{"formula": "Ti6IrNbO16", "sg": "C2/m", "xc": "r2SCAN+U", "formation energy [eV per atom]": -2.98}
{"formula": "Zn3Se2Cl2", "sg": "No. 115", "xc": "a calculation of effective masses (r2SCAN on HSE06's structure, without spin-orbit coupling)", "holes' distance to the next band at their edge [eV]": 0.00}
{"formula": "ScGa3S6", "sg": "No. 163", "xc": "a learned potential, at 300 K with vibrations, on a structure that the potential relaxed and DFT didn't", "volume at 300 K with vibrations by a learned potential [Å³ per atom]": 28.28}
{"formula": "CdSb2Se2S2", "sg": "C2/m", "xc": "r2SCAN+D4", "density [g/cm³]": 5.17, "energy above competing phases [meV/atom]": 8}
{"formula": "Cu2BeSiSe4", "sg": "No. 31", "xc": "r²SCAN", "bulk modulus [GPa]": 75}
{"formula": "Ga8Ge2As8H9Cl8F", "sg": "No. 156", "xc": "r2SCAN with independent particles and HSE06's gap", "spread of the onset of absorption between polarisations [eV]": 2.92, "electronic permittivity by independent particles": 5.45, "limiting solar efficiency of a film 500 nm thick [%]": 26.8, "absorption coefficient at 589 nm [per μm]": 1.57}
{"formula": "BaSe2", "sg": "No. 152", "measured": "BaSe2 (C2/c): volume 33.10 Å³/atom (diffraction)", "xc": "r2SCAN+rVV10", "volume [Å³ per atom]": 33.7}
{"formula": "TlCd4O4", "sg": "I4/m", "xc": "PBEsol", "density [g/cm³]": 8.60, "energy above competing phases [meV/atom]": 134, "states at Fermi level [per eV per atom]": 0.21}